Relaxed structures from a DFT study of Br on O's site in ZnO (P63mc)

They can include metastable forms, forms that only their symmetry keeps from distorting, and reference structures, such as a clean host or a free molecule. Many lattices were held, and may come from another functional.

A supercell with the defect (1 Br, 35 O and 36 Zn atoms, charge +1), relaxed in r2SCAN:
72
Lattice="9.7223 0 0 4.8612 8.4198 0 0 0 10.4402" pbc="T T T"
Br 9.719 1.869 1.894
O 3.272 1.875 1.962
O 6.445 1.875 1.963
O 4.859 4.676 1.971
O 8.078 4.703 1.962
O 11.362 4.702 1.962
O 6.491 7.451 1.962
O 9.72 7.483 1.978
O 12.948 7.451 1.962
Zn 4.858 0.929 2.599
Zn 3.246 3.745 2.592
Zn 6.47 3.745 2.592
Zn 4.858 6.537 2.592
Zn 8.103 6.549 2.598
Zn 11.335 6.549 2.599
Zn 1.953 0.739 2.787
Zn 7.762 0.739 2.788
Zn 9.719 4.127 2.787
O 4.864 0.931 4.573
O 3.248 3.747 4.568
O 6.481 3.747 4.568
O 4.865 6.546 4.568
O 8.111 6.555 4.573
O 11.34 6.555 4.573
O 1.651 0.921 4.684
O 8.077 0.921 4.685
O 9.726 3.776 4.684
Zn 3.289 1.907 5.245
Zn 6.441 1.907 5.245
Zn 9.726 1.874 5.227
Zn 4.865 4.681 5.216
Zn 8.056 4.703 5.244
Zn 11.397 4.703 5.244
Zn 6.479 7.432 5.245
Zn 12.974 7.432 5.245
Zn 9.726 7.488 5.23
O 3.271 1.89 7.199
O 6.446 1.89 7.199
O 9.719 1.868 7.232
O 4.859 4.675 7.19
O 8.064 4.693 7.198
O 11.375 4.693 7.198
O 6.477 7.442 7.199
O 12.962 7.442 7.199
O 9.72 7.482 7.2
Zn 1.674 0.899 7.715
Zn 8.041 0.899 7.715
Zn 9.719 3.804 7.715
Zn 4.857 0.923 7.851
Zn 3.252 3.747 7.851
Zn 6.464 3.747 7.851
Zn 4.857 6.529 7.851
Zn 11.331 6.55 7.851
Zn 8.107 6.55 7.852
O 1.67 0.91 9.706
O 8.057 0.909 9.706
O 9.725 3.798 9.706
O 4.864 0.934 9.82
Zn 9.726 1.873 9.843
O 3.24 3.742 9.823
O 6.487 3.742 9.823
O 4.863 6.553 9.824
O 8.107 6.552 9.82
O 11.342 6.552 9.82
Zn 3.238 1.868 10.416
Zn 6.492 1.867 10.416
Zn 4.865 4.68 10.438
Zn 8.114 4.677 10.416
Zn 11.338 4.677 10.416
Zn 6.487 7.494 10.416
Zn 9.726 7.487 10.433
Zn 12.964 7.495 10.416

A supercell with the defect (1 Br, 95 O and 96 Zn atoms, charge +1), relaxed in r2SCAN:
192
Lattice="12.9631 0 0 6.4815 11.2264 0 0 0 15.6603" pbc="T T T"
Br 12.963 1.871 1.91
O 3.307 1.872 1.97
O 6.481 1.892 1.955
O 9.655 1.872 1.97
O 4.857 4.675 1.973
O 8.104 4.675 1.973
O 11.307 4.734 1.97
O 14.618 4.734 1.97
O 6.481 7.487 1.973
O 9.703 7.473 1.955
O 12.962 7.485 1.978
O 16.222 7.473 1.955
O 8.133 10.231 1.97
O 17.792 10.231 1.97
O 11.343 10.29 1.978
O 14.582 10.29 1.978
Zn 4.924 0.929 2.612
Zn 8.038 0.929 2.612
Zn 3.245 3.744 2.612
Zn 9.716 3.745 2.612
Zn 6.48 3.754 2.598
Zn 4.871 6.541 2.598
Zn 8.089 6.541 2.598
Zn 11.315 6.606 2.612
Zn 14.609 6.606 2.612
Zn 6.481 9.348 2.612
Zn 9.758 9.302 2.611
Zn 16.166 9.302 2.612
Zn 12.962 9.355 2.605
Zn 1.987 0.722 2.774
Zn 10.974 0.722 2.775
Zn 12.962 4.166 2.775
O 4.862 0.936 4.589
O 8.103 0.936 4.589
O 3.237 3.74 4.592
O 6.482 3.74 4.578
O 9.727 3.74 4.592
O 11.343 6.549 4.589
O 14.584 6.549 4.589
O 4.859 6.551 4.579
O 8.105 6.551 4.578
O 6.482 9.361 4.592
O 9.723 9.356 4.589
O 12.964 9.356 4.583
O 16.205 9.356 4.589
O 1.653 0.918 4.667
O 11.311 0.918 4.667
O 12.964 3.78 4.667
Zn 6.482 1.877 5.225
Zn 12.964 1.872 5.218
Zn 4.869 4.682 5.211
Zn 8.096 4.682 5.211
Zn 6.482 7.477 5.211
Zn 9.718 7.482 5.225
Zn 12.964 7.489 5.223
Zn 16.209 7.482 5.225
Zn 11.347 10.29 5.223
Zn 14.581 10.29 5.223
Zn 3.275 1.893 5.276
Zn 9.689 1.892 5.276
Zn 11.309 4.698 5.277
Zn 14.619 4.698 5.277
Zn 8.102 10.252 5.276
Zn 17.826 10.252 5.276
O 3.245 1.872 7.238
O 6.481 1.873 7.197
O 9.717 1.872 7.238
O 12.962 1.871 7.199
O 4.865 4.68 7.187
O 8.097 4.68 7.187
O 11.338 4.68 7.238
O 14.587 4.68 7.238
O 6.481 7.479 7.187
O 9.72 7.483 7.197
O 12.962 7.486 7.196
O 16.205 7.483 7.197
O 8.102 10.285 7.238
O 11.344 10.289 7.196
O 14.581 10.289 7.196
O 17.823 10.285 7.238
Zn 1.615 0.937 7.846
Zn 4.872 0.926 7.838
Zn 8.089 0.927 7.839
Zn 11.346 0.937 7.846
Zn 6.481 3.744 7.829
Zn 12.962 3.736 7.846
Zn 3.257 3.751 7.842
Zn 9.704 3.751 7.842
Zn 4.862 6.547 7.829
Zn 8.099 6.547 7.829
Zn 11.343 6.563 7.838
Zn 14.581 6.563 7.838
Zn 6.481 9.335 7.842
Zn 9.734 9.348 7.838
Zn 16.19 9.348 7.839
Zn 12.962 9.355 7.833
O 1.618 0.938 9.832
O 4.872 0.929 9.81
O 8.093 0.929 9.811
O 11.347 0.938 9.832
O 3.254 3.75 9.811
O 6.482 3.744 9.806
O 9.711 3.75 9.811
O 12.964 3.739 9.832
O 4.862 6.549 9.805
O 8.102 6.549 9.805
O 11.345 6.561 9.81
O 14.583 6.561 9.81
O 6.482 9.342 9.811
O 9.734 9.351 9.81
O 12.964 9.356 9.808
O 16.194 9.351 9.811
Zn 3.259 1.878 10.412
Zn 6.482 1.877 10.441
Zn 9.707 1.878 10.412
Zn 4.87 4.684 10.445
Zn 8.095 4.683 10.445
Zn 11.33 4.69 10.412
Zn 14.598 4.69 10.412
Zn 6.482 7.476 10.445
Zn 9.719 7.483 10.441
Zn 12.964 7.49 10.444
Zn 16.209 7.483 10.441
Zn 8.106 10.274 10.412
Zn 11.349 10.289 10.443
Zn 14.58 10.289 10.444
Zn 17.822 10.274 10.412
Zn 12.964 1.872 10.459
O 3.271 1.886 12.392
O 6.481 1.876 12.419
O 9.691 1.887 12.392
O 4.865 4.68 12.421
O 8.097 4.68 12.421
O 11.314 4.696 12.392
O 14.612 4.696 12.392
O 6.481 7.479 12.421
O 9.717 7.481 12.419
O 12.963 7.486 12.422
O 16.208 7.481 12.419
O 8.104 10.256 12.392
O 11.344 10.289 12.422
O 14.582 10.29 12.422
O 17.822 10.256 12.392
O 12.963 1.87 12.475
Zn 1.686 0.897 12.936
Zn 11.276 0.897 12.937
Zn 12.963 3.817 12.937
Zn 4.871 0.933 13.043
Zn 8.091 0.933 13.043
Zn 3.247 3.746 13.044
Zn 6.481 3.744 13.046
Zn 9.714 3.746 13.044
Zn 4.863 6.547 13.046
Zn 8.099 6.547 13.046
Zn 11.338 6.558 13.043
Zn 14.586 6.558 13.043
Zn 6.481 9.346 13.044
Zn 9.729 9.346 13.042
Zn 16.197 9.346 13.043
Zn 12.963 9.355 13.051
O 1.672 0.906 14.935
O 11.293 0.906 14.935
O 12.964 3.801 14.935
O 4.865 0.932 15.023
O 8.1 0.932 15.024
O 3.233 3.737 15.03
O 6.482 3.748 15.027
O 9.732 3.737 15.03
O 4.866 6.547 15.027
O 8.099 6.547 15.027
O 11.345 6.554 15.023
O 14.583 6.554 15.023
O 6.482 9.365 15.03
O 9.728 9.354 15.023
O 12.964 9.356 15.033
O 16.2 9.355 15.024
Zn 12.964 1.871 15.065
Zn 3.246 1.866 15.641
Zn 6.483 1.877 15.633
Zn 9.719 1.866 15.641
Zn 11.346 4.684 15.64
Zn 14.582 4.685 15.64
Zn 9.719 7.482 15.633
Zn 12.964 7.485 15.65
Zn 16.209 7.482 15.633
Zn 8.11 10.29 15.64
Zn 11.345 10.291 15.649
Zn 14.584 10.291 15.649
Zn 17.818 10.29 15.641
Zn 4.86 4.677 15.651
Zn 8.105 4.677 15.651
Zn 6.483 7.487 15.651

A supercell with the defect (1 Br, 35 O and 36 Zn atoms, charge +1), relaxed in HSE06 with r2SCAN's correction to the forces for the k-mesh:
72
Lattice="9.7644 0 0 4.8822 8.4562 0 0 0 10.4873" pbc="T T T"
Br 9.763 1.878 1.897
O 3.285 1.881 1.976
O 6.476 1.881 1.975
O 4.88 4.696 1.983
O 8.116 4.722 1.975
O 11.409 4.723 1.976
O 6.52 7.485 1.975
O 9.762 7.515 1.989
O 13.004 7.485 1.975
Zn 4.88 0.934 2.609
Zn 3.26 3.761 2.608
Zn 6.499 3.761 2.608
Zn 4.879 6.565 2.608
Zn 8.137 6.576 2.608
Zn 11.386 6.577 2.609
Zn 1.953 0.747 2.795
Zn 7.807 0.748 2.794
Zn 9.761 4.135 2.795
O 4.884 0.935 4.594
O 3.26 3.761 4.593
O 6.508 3.762 4.592
O 4.884 6.574 4.592
O 8.144 6.581 4.593
O 11.389 6.581 4.593
O 1.657 0.924 4.699
O 8.112 0.925 4.699
O 9.766 3.791 4.699
Zn 4.885 4.699 5.24
Zn 3.3 1.911 5.267
Zn 6.47 1.911 5.267
Zn 9.768 1.881 5.252
Zn 8.092 4.721 5.267
Zn 11.442 4.721 5.267
Zn 6.507 7.465 5.267
Zn 9.767 7.518 5.25
Zn 13.027 7.466 5.267
O 3.284 1.897 7.231
O 6.477 1.897 7.231
O 4.88 4.696 7.225
O 8.103 4.714 7.23
O 11.422 4.714 7.231
O 6.506 7.478 7.23
O 9.763 7.515 7.233
O 13.019 7.479 7.231
O 9.763 1.878 7.268
Zn 1.682 0.904 7.755
Zn 8.078 0.904 7.755
Zn 9.762 3.823 7.755
Zn 4.88 0.929 7.884
Zn 3.265 3.764 7.883
Zn 6.494 3.764 7.883
Zn 4.879 6.559 7.883
Zn 8.142 6.579 7.884
Zn 11.382 6.58 7.884
O 1.675 0.915 9.753
O 8.095 0.916 9.753
O 9.767 3.812 9.753
O 4.884 0.938 9.864
Zn 9.768 1.883 9.885
O 3.254 3.758 9.867
O 6.514 3.758 9.867
O 4.884 6.582 9.867
O 8.141 6.58 9.864
O 11.391 6.58 9.864
Zn 3.253 1.877 10.463
Zn 6.518 1.877 10.463
Zn 4.885 4.7 10.486
Zn 8.146 4.698 10.462
Zn 11.388 4.699 10.464
Zn 6.513 7.525 10.462
Zn 9.767 7.519 10.479
Zn 13.02 7.526 10.463

A supercell with the defect (1 Br, 35 O and 36 Zn atoms, charge +1), relaxed in PBEsol with r2SCAN's correction to the forces for the k-mesh:
72
Lattice="9.708 0 0 4.854 8.4074 0 0 0 10.449" pbc="T T T"
Zn 4.858 4.674 0
Br 9.706 1.866 1.895
O 3.267 1.873 1.961
O 6.435 1.873 1.961
O 4.85 4.668 1.972
O 8.063 4.693 1.96
O 11.346 4.694 1.961
O 6.479 7.437 1.96
O 12.931 7.437 1.961
O 9.705 7.471 1.975
Zn 4.85 0.925 2.605
Zn 3.24 3.738 2.6
Zn 6.459 3.738 2.6
Zn 4.85 6.525 2.6
Zn 8.091 6.538 2.603
Zn 11.317 6.538 2.605
Zn 1.948 0.737 2.788
Zn 7.753 0.738 2.788
Zn 9.703 4.119 2.788
O 4.858 0.929 4.576
O 3.243 3.741 4.571
O 6.471 3.742 4.571
O 4.857 6.536 4.571
O 8.1 6.545 4.576
O 11.323 6.545 4.576
O 1.649 0.92 4.683
O 8.066 0.921 4.683
O 9.711 3.771 4.684
Zn 3.283 1.903 5.25
Zn 6.433 1.903 5.25
Zn 9.713 1.872 5.226
Zn 4.858 4.673 5.225
Zn 8.045 4.696 5.25
Zn 6.47 7.422 5.25
Zn 12.954 7.423 5.25
Zn 9.712 7.476 5.235
Zn 11.379 4.696 5.25
O 3.264 1.886 7.204
O 6.437 1.886 7.204
O 9.705 1.866 7.227
O 4.85 4.668 7.196
O 8.053 4.686 7.204
O 11.357 4.685 7.204
O 6.467 7.432 7.204
O 12.943 7.433 7.204
O 9.705 7.471 7.204
Zn 1.667 0.899 7.726
Zn 8.033 0.9 7.727
Zn 9.704 3.795 7.726
Zn 4.85 0.921 7.858
Zn 3.245 3.741 7.858
Zn 6.454 3.741 7.858
Zn 4.85 6.519 7.858
Zn 8.095 6.541 7.858
Zn 11.314 6.541 7.858
O 1.67 0.909 9.716
O 8.047 0.91 9.716
O 9.712 3.796 9.715
O 4.858 0.934 9.826
O 3.237 3.738 9.83
O 6.478 3.738 9.829
O 4.857 6.544 9.829
O 8.096 6.543 9.826
O 11.327 6.544 9.826
Zn 9.714 1.873 9.865
Zn 3.235 1.867 10.427
Zn 6.482 1.866 10.427
Zn 8.101 4.672 10.426
Zn 11.324 4.673 10.427
Zn 6.477 7.484 10.426
Zn 9.712 7.477 10.441
Zn 12.947 7.484 10.427
